DFT results

1. SiGe in Imm2, #44, uniaxially strained by -1.6% along [100]: PBEsol cell volume per atom 21.1 A^3/atom
2. ZrWN2 in P-6, -1% biaxial strain in the (0001) plane: PBEsol cell volume per atom 11.4 A^3/atom
3. Na5Cl3Br2 in Immm, #71: optB88-vdW cell volume per atom 24.2 A^3/atom
4. HfVSn2S8 in C2/m, #12: MACE-MPA-0 (machine-learned potential) cell volume per atom 22.6 A^3/atom
5. WRu3O8 in P2/m, #10: r2SCAN cell volume per atom 10.7 A^3/atom
6. PdNiSi in Amm2, #38: PET-OMat-S (machine-learned potential) cell volume per atom 13.0 A^3/atom
7. ScInN2 in Cm, #8, uniaxially strained by -1.5% along [010]: PBE cell volume per atom 12.2 A^3/atom
8. NiMn in R-3m, #166: PBEsol (remark: doubtful) cell volume per atom 10.3 A^3/atom [lab value: NiMn (P4/mmm): volume = 11.89 Å³/atom (diffraction)]
9. Pb6S5Se in P-3m1, #164, (0001) plane strained biaxially by +1.5%: PBE cell volume per atom 28.0 A^3/atom
10. B2 LaHg: r2SCAN cell volume per atom 29.7 A^3/atom [lab value: volume = 28.25 Å³/atom (diffraction)]
11. Mg3Zn4O7 in Imm2, #44: PBEsol cell volume per atom 11.8 A^3/atom
12. HfTaC2 in R-3m, #166: MACE-MPA-0 (machine-learned potential) cell volume per atom 11.7 A^3/atom
13. Ge3SiO8 in P2, -0.75% biaxial strain in the (100) plane: PBEsol cell volume per atom 8.8 A^3/atom
14. Al2PAs in P3m1, #156, (0001) plane strained biaxially by +2.4%: PET-MAD-S 1.6 (machine-learned potential) cell volume per atom 22.6 A^3/atom
15. ZnAl2O4 spinel in Fd-3m, +3% biaxial strain in the (001) plane: rigid-ion Morse (force field) cell volume per atom 9.5 A^3/atom [lab value: unstrained ZnAl2O4 (Fd-3m): volume = 9.46 Å³/atom (diffraction)]
16. LiCu5 in P6/mmm, #191: PBE cell volume per atom 14.2 A^3/atom
17. SnSi4C3Ge2 in R3m, #160, at 3 gigapascals: PBE cell volume per atom 15.3 A^3/atom
18. NbMo in R-3m: PBE cell volume per atom 17.5 A^3/atom
19. CeRhIn5 in P4/mmm, #123: MACE-MPA-0 (machine-learned potential) cell volume per atom 24.0 A^3/atom
20. Y3Sc4N7 in Cm, #8, (001) plane strained biaxially by -3%: SevenNet-l3i5 (machine-learned potential) cell volume per atom 12.5 A^3/atom
21. HfZrTi2O8 in Pm: PBE cell volume per atom 11.1 A^3/atom
22. TeSe5 in C2, #5, at 3 gigapascals: PET-OMAD-S+D3(BJ) (machine-learned potential) cell volume per atom 22.2 A^3/atom
23. Ga7AlP8 in P-4m2, #115: PBEsol cell volume per atom 20.2 A^3/atom
24. CoNiSi4 in C2/m, #12, (001) plane strained biaxially by -2.4%: PBEsol cell volume per atom 12.3 A^3/atom